Q: What does PET-MAD-S 1.6 (machine-learned potential) give for La₃CdHg₂ (P3̄m1, No. 164)?
A: The Voigt–Reuss–Hill shear modulus is 9.96 GPa, the VRH Young's modulus is 28.03 GPa, the highest Gamma-point phonon wavenumber of the calculated cell is 100.2 cm-1, the mixing energy relative to LaCd and LaHg in the Pm3̄m structure is -7.284 meV atom⁻¹, the Poisson's ratio from the Hill-averaged bulk and shear moduli is 0.407 and the longitudinal sound velocity vl (polycrystalline) is 2.717 km s⁻¹.

Q: What does PET-OMAD-S (machine-learned potential) give for cubic BaCl2 (Fm-3m)?
A: The Voigt–Reuss–Hill shear modulus is 8.75 GPa, the VRH Young's modulus is 24.03 GPa, the elastic modulus C11 is 48.67 GPa, the elastic modulus C12 is 23.30 GPa, the elastic modulus C44 is 6.79 GPa and the highest Gamma-point phonon wavenumber of the calculated cell is 181.8 cm-1.

Q: What does DFT (PBEsol) give for SrGaSiH (P3m1, No. 156)?
A: The Voigt–Reuss–Hill shear modulus is 45.32 GPa, the VRH Young's modulus is 106.9 GPa, the elastic modulus C11 is 154.6 GPa, the elastic modulus C12 is 36.01 GPa and the elastic modulus C13 is 24.41 GPa.

Task: estimate the SevenNet-0 (machine-learned potential) result for AuBaAs (P6̄m2, No. 187).
Answer: Voigt–Reuss–Hill shear modulus 17.34 GPa, VRH Young's modulus 46.36 GPa, elastic modulus C11 88.58 GPa, elastic modulus C12 52.28 GPa, elastic modulus C13 28.83 GPa and elastic modulus C33 53.97 GPa

Task: estimate the PET-OMAD-S (machine-learned potential) result for Ga₃N₂As (I4̄m2, No. 119).
Answer: Voigt–Reuss–Hill shear modulus 51.73 GPa, VRH Young's modulus 136.1 GPa, elastic modulus C11 168.8 GPa, elastic modulus C12 103.8 GPa, elastic modulus C13 97.22 GPa and elastic modulus C33 173.9 GPa

Task: estimate the PET-OMat-S (machine-learned potential) result for InSn₃ (I4/mmm, No. 139).
Answer: Voigt–Reuss–Hill shear modulus 5.10 GPa, VRH Young's modulus 14.70 GPa, elastic modulus C11 53.74 GPa, elastic modulus C12 38.69 GPa, elastic modulus C13 35.66 GPa and elastic modulus C33 47.51 GPa

Q: What does PET-OMAD-S (machine-learned potential) give for In₂AlAs₃ (I4̄m2, No. 119)?
A: The Voigt–Reuss–Hill shear modulus is 27.43 GPa, the VRH Young's modulus is 71.01 GPa, the elastic modulus C11 is 100.6 GPa, the elastic modulus C12 is 27.39 GPa, the elastic modulus C13 is 45.61 GPa and the elastic modulus C33 is 79.91 GPa.

Q: What does PET-OMat-S (machine-learned potential) give for Cs₂SnBr₄Cl₂ (I4/mmm, No. 139)?
A: The Voigt–Reuss–Hill shear modulus is 3.95 GPa, the VRH Young's modulus is 10.12 GPa, the highest Gamma-point phonon wavenumber of the calculated cell is 266.7 cm-1, the mixing energy relative to Cs₂SnCl₆ and Cs₂SnBr₆ in the Fm3̄m structure is 2.765 meV atom⁻¹, the Poisson's ratio from the Hill-averaged bulk and shear moduli is 0.281 and the longitudinal sound velocity vl (polycrystalline) is 1.861 km s⁻¹.

Q: What does PET-OMAD-S (machine-learned potential) give for ordered Sr₀.₇₅Ca₀.₂₅S (Pm3̄m, No. 221)?
A: The Voigt–Reuss–Hill shear modulus is 33.83 GPa, the VRH Young's modulus is 83.79 GPa, the highest Gamma-point phonon wavenumber of the calculated cell is 229.0 cm-1, the mixing energy relative to CaS and SrS in the Fm3̄m structure is 20.37 meV atom⁻¹, the Poisson's ratio from the Hill-averaged bulk and shear moduli is 0.238 and the longitudinal sound velocity vl (polycrystalline) is 5.310 km s⁻¹.

Task: estimate the PET-OMAD-S (machine-learned potential) result for wurtzite CdS (P6₃mc, No. 186).
Answer: Voigt–Reuss–Hill shear modulus 16.61 GPa, VRH Young's modulus 45.62 GPa, elastic modulus C11 83.31 GPa, elastic modulus C12 52.23 GPa, elastic modulus C13 44.03 GPa and elastic modulus C33 94.25 GPa
Experimentally, it has a shear modulus of 15 GPa (hexagonal, 293 K, polycrystal average from single-crystal data), a Young's modulus of 42 GPa (hexagonal, 293 K, polycrystal average from single-crystal data), a C11 of 90.7 GPa, a C12 of 52.1 GPa (hexagonal (6mm), single crystal), a C13 of 47.5 GPa (hexagonal, single crystal, 298 K) and a C33 of 93.8 GPa (wurtzite, 300 K).

Task: estimate the DFT (PBEsol) result for AlAs.
Answer: Voigt–Reuss–Hill shear modulus 39.42 GPa, VRH Young's modulus 100.1 GPa, elastic modulus C11 107.8 GPa, elastic modulus C12 54.55 GPa, elastic modulus C44 51.26 GPa and Poisson's ratio from the Hill-averaged bulk and shear moduli 0.269
When AlAs (F-43m) is measured, the shear modulus is 42.4 GPa, the Young's modulus is 116 GPa, the C11 is 119.3 GPa (zinc blende, 300 K), the C12 is 57.2 GPa (zinc blende, 300 K), the C44 is 57 GPa (zincblende, 298 K) and the Poisson's ratio is 0.27.

Q: What does PET-OMat-S+D3(BJ) (machine-learned potential) give for TiCoBi (F4̄3m, No. 216)?
A: The Voigt–Reuss–Hill shear modulus is 65.67 GPa, the VRH Young's modulus is 169.6 GPa, the elastic modulus C11 is 252.9 GPa, the elastic modulus C12 is 76.78 GPa, the elastic modulus C44 is 53.88 GPa and the Poisson's ratio from the Hill-averaged bulk and shear moduli is 0.291.

Q: What does DFT (PBEsol) give for half-Heusler LuNiSb?
A: The Voigt–Reuss–Hill shear modulus is 67.74 GPa, the VRH Young's modulus is 167.9 GPa, the elastic modulus C11 is 212.2 GPa, the elastic modulus C12 is 55.06 GPa, the elastic modulus C44 is 61.33 GPa and the Poisson's ratio from the Hill-averaged bulk and shear moduli is 0.239.

Q: What does PET-OMAD-S (machine-learned potential) give for wurtzite AlSb (P6₃mc, No. 186)?
A: The Voigt–Reuss–Hill shear modulus is 26.80 GPa, the VRH Young's modulus is 68.67 GPa, the elastic modulus C11 is 89.40 GPa, the elastic modulus C12 is 35.99 GPa, the elastic modulus C13 is 28.92 GPa and the elastic modulus C33 is 104.4 GPa.
In experiments on AlSb (F-43m), the shear modulus is 33 GPa (polycrystal, 298 K). In experiments on AlSb (zincblende, F-43m), the Young's modulus is 79.4 GPa (isotropic polycrystal average).

Q: What does DFT (PBEsol) give for L12 HfAl₃ (Pm3̄m, No. 221)?
A: The Voigt–Reuss–Hill shear modulus is 68.66 GPa, the VRH Young's modulus is 170.7 GPa, the elastic modulus C11 is 186.9 GPa, the elastic modulus C12 is 72.70 GPa, the elastic modulus C44 is 77.67 GPa and the Poisson's ratio from the Hill-averaged bulk and shear moduli is 0.243.

Task: estimate the PET-OMAD-S (machine-learned potential) result for Na3LiTe2 (Pn-3m).
Answer: Voigt–Reuss–Hill shear modulus 8.38 GPa, VRH Young's modulus 22.18 GPa, highest Gamma-point phonon wavenumber of the calculated cell 238.1 cm-1, mixing energy relative to Li₂Te and Na₂Te in the Fm3̄m structure 33.84 meV atom⁻¹, Poisson's ratio from the Hill-averaged bulk and shear moduli 0.323 and longitudinal sound velocity vl (polycrystalline) 3.226 km s⁻¹

Task: estimate the MACE-MPA-0 (machine-learned potential) result for Ta2MoN3 (P-6).
Answer: Voigt–Reuss–Hill shear modulus 68.51 GPa, VRH Young's modulus 190.6 GPa, elastic modulus C11 380.2 GPa, elastic modulus C12 297.6 GPa, elastic modulus C13 205.4 GPa and elastic modulus C33 447.1 GPa

Task: estimate the DFT (PBEsol) result for TiSi3Ru4 (Im-3m).
Answer: Voigt–Reuss–Hill shear modulus 142.8 GPa, VRH Young's modulus 365.6 GPa, highest Gamma-point phonon wavenumber of the calculated cell 340.5 cm-1, mixing energy relative to TiRu and SiRu in the Pm3̄m structure -83.28 meV atom⁻¹, Poisson's ratio from the Hill-averaged bulk and shear moduli 0.280 and longitudinal sound velocity vl (polycrystalline) 7.279 km s⁻¹

Task: estimate the DFT (PBEsol) result for NaInO₂ (R3̄m, No. 166) (+1.2% (0001) biaxial strain).
Answer: Voigt–Reuss–Hill shear modulus 56.27 GPa, VRH Young's modulus 140.3 GPa, elastic modulus C11 208.7 GPa, elastic modulus C12 68.56 GPa and elastic modulus C13 41.24 GPa

Q: What does PET-OMAD-S (machine-learned potential) give for Li₂MoO₄ (Fd3̄m, No. 227)?
A: The Voigt–Reuss–Hill shear modulus is 44.21 GPa, the VRH Young's modulus is 112.0 GPa, the elastic modulus C11 is 119.2 GPa, the elastic modulus C12 is 60.53 GPa, the elastic modulus C44 is 58.18 GPa and the Poisson's ratio from the Hill-averaged bulk and shear moduli is 0.267.

Task: estimate the PET-OMAD-S (machine-learned potential) result for RbAuTe (P6₃/mmc, No. 194).
Answer: Voigt–Reuss–Hill shear modulus 15.85 GPa, VRH Young's modulus 40.53 GPa, elastic modulus C11 84.29 GPa, elastic modulus C12 42.44 GPa, elastic modulus C13 11.83 GPa and elastic modulus C33 28.41 GPa

Q: What does MACE-MPA-0 (machine-learned potential) give for LiAgGe (P63/mmc)?
A: The Voigt–Reuss–Hill shear modulus is 19.47 GPa, the VRH Young's modulus is 52.65 GPa, the Poisson's ratio from the Hill-averaged bulk and shear moduli is 0.352, the longitudinal sound velocity vl (polycrystalline) is 3.756 km s⁻¹, the transverse wave speed cT in a polycrystalline solid is 1.796 km s⁻¹ and the Debye temperature from elastic constants is 233.0 K.

Q: What does DFT (PBEsol) give for rock-salt ZnO (Fm-3m)?
A: The Voigt–Reuss–Hill shear modulus is 69.26 GPa, the VRH Young's modulus is 185.0 GPa, the relative energy vs. the wurtzite polymorph is 110.2 meV atom⁻¹, the Poisson's ratio from the Hill-averaged bulk and shear moduli is 0.335 and the longitudinal sound velocity vl (polycrystalline) is 6.354 km s⁻¹.
When ZnO (P63mc) is measured, the shear modulus is 45.6 GPa (polycrystal, 298 K, density 5700 kg/m3, read from graph), the Young's modulus is 120 GPa (303 K) and the longitudinal speed of sound is 5.96 km/s (Voigt-Reuss-Hill average of measured elastic constants). When ZnO (zincite, P63mc) is measured, the Poisson's ratio is 0.357 (polycrystal, 298 K, 99% dense, ultrasonic interferometry).

Q: What does DFT (PBEsol) give for β-SiC (-1.2% (001) biaxial strain)?
A: The Voigt–Reuss–Hill shear modulus is 189.8 GPa, the VRH Young's modulus is 448.9 GPa, the energy difference ΔE with respect to the unstrained lattice is 4.268 meV atom⁻¹, the average in-plane stress (tensile positive) is -5.390 GPa and the Poisson's ratio from the Hill-averaged bulk and shear moduli is 0.183.
When unstrained SiC (3C (β), F-43m) is measured, the Poisson's ratio is 0.14. When unstrained SiC (zinc blende (3C, beta), F-43m) is measured, the shear modulus is 192 GPa (quoted earlier experiment). When unstrained SiC (β, zincblende, F-43m) is measured, the Young's modulus is 480 GPa.

Q: What does DFT-LDA give for ZnTe?
A: The Voigt–Reuss–Hill shear modulus is 26.29 GPa, the VRH Young's modulus is 68.11 GPa, the elastic modulus C11 is 78.32 GPa, the elastic modulus C12 is 44.13 GPa, the elastic modulus C44 is 35.07 GPa and the highest Gamma-point phonon wavenumber of the calculated cell is 189.7 cm-1.
In experiments on ZnTe (F-43m), the shear modulus is 23.4 GPa, the Young's modulus is 60 GPa (polycrystal, 298 K), the C11 is 71.5 GPa (cubic, single crystal, 298 K), the C12 is 40.9 GPa (cubic) and the C44 is 31.2 GPa (cubic).

Task: estimate the PET-OMAD-S (machine-learned potential) result for YAuO₂ (P6₃/mmc, No. 194).
Answer: Voigt–Reuss–Hill shear modulus 53.02 GPa, VRH Young's modulus 138.8 GPa, elastic modulus C11 182.7 GPa, elastic modulus C12 51.94 GPa, elastic modulus C13 96.07 GPa and elastic modulus C33 285.5 GPa

Task: estimate the PET-OMAD-S (machine-learned potential) result for pyrite-type PtP₂.
Answer: Voigt–Reuss–Hill shear modulus 98.90 GPa, VRH Young's modulus 248.8 GPa, elastic modulus C11 359.8 GPa, elastic modulus C12 77.04 GPa, elastic modulus C44 77.60 GPa and Poisson's ratio from the Hill-averaged bulk and shear moduli 0.258

Task: estimate the DFT (PBEsol) result for O3-NaRhO₂.
Answer: Voigt–Reuss–Hill shear modulus 70.25 GPa, VRH Young's modulus 178.5 GPa, elastic modulus C11 282.5 GPa, elastic modulus C12 92.33 GPa and elastic modulus C13 75.19 GPa

Q: What does DFT (PBEsol) give for SnSi3 (P3m1) (+1% biaxial strain in the (0001) plane)?
A: The Voigt–Reuss–Hill shear modulus is 40.67 GPa, the VRH Young's modulus is 101.8 GPa, the elastic modulus C11 is 121.4 GPa, the elastic modulus C12 is 46.18 GPa, the elastic modulus C13 is 29.53 GPa and the elastic modulus C33 is 163.3 GPa.

Task: estimate the DFT (PBEsol) result for K2AuP (Cmcm).
Answer: Voigt–Reuss–Hill shear modulus 11.56 GPa, VRH Young's modulus 30.05 GPa, Poisson's ratio from the Hill-averaged bulk and shear moduli 0.300, longitudinal sound velocity vl (polycrystalline) 2.949 km s⁻¹ and transverse wave speed cT in a polycrystalline solid 1.576 km s⁻¹

Q: What does MACE-MPA-0 (machine-learned potential) give for TiAgCuRu (P4mm, No. 99)?
A: The Voigt–Reuss–Hill shear modulus is 31.12 GPa, the VRH Young's modulus is 84.80 GPa, the elastic modulus C11 is 147.3 GPa, the elastic modulus C12 is 127.2 GPa, the elastic modulus C13 is 90.20 GPa and the elastic modulus C33 is 94.03 GPa.

Q: What does PET-OMAD-S+D3(BJ) (machine-learned potential) give for CaAl₂Se₄ (I4̄, No. 82)?
A: The Voigt–Reuss–Hill shear modulus is 18.57 GPa, the VRH Young's modulus is 47.55 GPa, the elastic modulus C11 is 86.58 GPa, the elastic modulus C12 is 20.77 GPa, the elastic modulus C13 is 22.97 GPa and the elastic modulus C33 is 39.23 GPa.